DFT results

* orthorhombic IrGe (Pnma), spin-unpolarized: r2SCAN formation energy -0.3 eV per atom [expt.: IrGe (Pnma): formation enthalpy -66.21 kJ/mol, or -0.3431 eV/atom (direct synthesis calorimetry)]
* monoclinic Lu₄In₂O₉ (C2/m): HSE06 formation energy -3.0 eV per atom
* MnFeO3 (R3): r2SCAN+U formation energy -1.8 eV per atom
* tetragonal PuGa₂Al₂ (I4/mmm): PBE formation energy -0.3 eV per atom
* KPt4Cu (P-6m2): r2SCAN formation energy -0.2 eV per atom
* monoclinic NaNi₂AlO₆ (C2/m): r2SCAN+rVV10 formation energy -1.7 eV per atom
* trigonal MgCdFe₂S₅ (P3m1): r2SCAN formation energy -0.8 eV per atom
* tetragonal Ti₂ZnH₂ (I4/mmm): r2SCAN+D3 formation energy -0.4 eV per atom
* Rb2MnF5 (P4/mmm): r2SCAN+rVV10 formation energy -3.1 eV per atom
* SrZnF4 (I41/a): r2SCAN formation energy -3.4 eV per atom
* cubic AcB₆ (Pm3̄m), spin-unpolarized: PBE formation energy -0.5 eV per atom
* orthorhombic MoMn₂B₂C (Cmmm): PBE formation energy -0.4 eV per atom